DFT results

According to HSE06, Mg2In2Se4S (space group P-3m1, no. 164) has a magnetic moment per atom of 0.00 μ_B/atom.

According to r2SCAN, the (10-10) surface of Nb2InC MAX phase (space group P63/mmc) has a work function Φ of 4.02 eV.

At the HSE06 level, Pb2ZnMnO6 (space group R3) shows a calculated bandgap of 0.21 eV.

At the HSE06 level, La4FeSi5O18 (space group Pm, no. 6) shows a calculated smallest direct band-gap energy Eg,dir of 2.24 eV.

At the r2SCAN level, La3Al2O7 (space group I4/mmm, no. 139) shows a volume per atom of 12.0 Å3/atom.

According to r²SCAN+rVV10, Rb2As3 (space group Fmmm, no. 69) has an elongation of the equilibrium morphology of 1.215, a Wulff shape flatness of 1.12, a Wulff-averaged surface energy of 0.24 J m⁻², an energy of formation for a particle 5 nanometres in size of -0.468 eV/atom and a degree of sphericity of the equilibrium crystal habit of 0.86.

According to r2SCAN, Hf2ZrAs (space group P42/n, no. 86) has a bulk modulus of 135 GPa.

At the G₀W₀@r²SCAN (with r²SCAN's spin-orbit coupling added) level, Cd2SiTe4 (space group I-42m) shows a calculated direct QP gap (G₀W₀+SOC) of 2.40 eV and a calculated Eg,dir − Eg (G0W0+SOC) of 0.00 eV.

According to r2SCAN, AgMg2InS4 (space group Cm, no. 8) has a calculated bandgap of 1.05 eV.

According to PBEsol, orthorhombic strontium metaplumbate (space group Pnma, no. 62) has a calculated bandgap of 0.90 eV. In the lab, it shows a band gap of 1.76 eV (optical).

According to r2SCAN, the (211) surface plane of Tb4Rh7As6 (space group Im-3m, no. 229) has a work function Φ of 3.68 eV.

According to r²SCAN+rVV10, ScTe2 (space group P-3m1) has a D_calc of 5.48 g cm⁻³, an E_hull (compound itself excluded from the hull) of 158 meV atom⁻¹, a cohesion energy of 4.09 eV/atom and a density of states at the Fermi energy of 0.60 per eV per atom.

According to r2SCAN, ScIrIn5 (space group P4/mmm, no. 123) has a shear modulus μ of 34 GPa and a Young's modulus of 89 GPa.

According to B3LYP, La16Bi15InO48 (space group R3, no. 146) (remark: with spin-orbit coupling) has an E_hull (compound itself excluded from the hull) of 110 meV atom⁻¹.

At the r²SCAN+rVV10 level, NaCuMnTe2 (space group P3m1, no. 156) shows a minimum site-exchange energy of two unlike atoms of -0.15 eV.

According to r²SCAN, initial state alone, rock-salt ZrN (space group Fm-3m) (element: Zr) has a mean Zr 3d5/2 core-electron binding energy (CEBE) neglecting final-state effects of 179.64 eV and a range of initial-state Zr 3d5/2 binding energies across sites of 0.00 eV.

According to r2SCAN, CoRu6In (space group P4/mmm, no. 123) (remark: the magnetic order is undecided) has a maximum local magnetic moment of 1.69 μ_B, a Js of 0.24 T and a Fermi-level spin polarization magnitude of 6 %.

At the r2SCAN level, a neutral O vacancy defect in Sr2TiRuO6 (space group C2/m, no. 12) (oxygen chemical potential at its upper limit) shows a defect formation enthalpy ΔHf of 4.23 eV.

According to r2SCAN, NaMnF4 (space group P21/c) has a volume per atom of 12.7 Å3/atom. In experiments on NaMnF4 (P21/c), the volume is 12.81 Å³/atom (diffraction).

According to r²SCAN+rVV10, MgCdSn2As4 (space group I-4) has an elongation of the equilibrium morphology of 1.03, a Wulff shape flatness of 1, a surface area fraction of the dominant form on the equilibrium crystal shape of 34 %, a Wulff-averaged surface energy of 0.76 J m⁻², an energy of formation for a particle 5 nanometres in size of -0.127 eV/atom and a degree of sphericity of the equilibrium crystal habit of 0.96.

According to r2SCAN, the (112) surface plane of SrAg2Sn2 (space group I4/mmm, no. 139) has a surface formation energy of 0.66 J m⁻².

According to r2SCAN, Pd5InP (space group P4/mmm, no. 123) has a bulk modulus of 171 GPa.

According to r²SCAN+U, monoclinic Sr2MnMoO6 has a shear modulus μ of 63 GPa and a Young's modulus of 164 GPa.

According to r²SCAN+rVV10, a neutral Ag vacancy defect in Ag2MgSiSe4 (space group I-4, no. 82) has a vacancy-induced change in total magnetic moment of 0.00 μ_B.

At the r2SCAN level, HgGa4P4Se (space group R3m, no. 160) shows a magnetic moment per atom of 0.00 μ_B/atom.

At the the study of adsorption in BEEF-vdW (on RPBE's structures) level, the (105) surface plane of TcCo5Al4 (space group P4/mmm, no. 123) shows a BEEF-vdW ensemble spread of the O* binding energy of 0.23 eV.

At the r²SCAN+rVV10 level, the (001) surface plane of Ca4As2S (space group I-42d, no. 122) (remark: may be polar) shows a surface formation energy of 0.97 J m⁻².

At the r2SCAN level, strontium magnesium tungstate (space group P21/c, no. 14) shows a D_calc of 6.43 g cm⁻³, an E_hull (compound itself excluded from the hull) of -55 meV atom⁻¹ and a cohesion energy of 6.05 eV/atom.

At the RPBE level, the (2-1-13) surface of Mo3Te4 (space group R-3) shows a surface formation energy of 0.19 J m⁻².

According to r²SCAN+rVV10, Ga2TeSe2 (space group I41md, no. 109) has a hydrogenic donor ionization energy ED of 70.5 meV, a donor Bohr radius of 11.6 angstrom and a total (electronic + ionic) dielectric constant ε0 for screening of a point charge of 8.9.

At the r2SCAN level, Hf2B3 (space group Cmcm, no. 63) shows a magnetic moment per atom of 0.00 μ_B/atom.

At the r2SCAN level, the (113) surface plane of Ho2TaPt9 (space group P4/mmm, no. 123) (remark: on (113), nearest to Pt) shows an activation barrier Ea for H2S(ads) dissociation calculated with the r2SCAN functional of 0.11 eV and a r2SCAN TS energy for H2S dissociation relative to the gas-phase molecule and clean surface of -0.716 eV.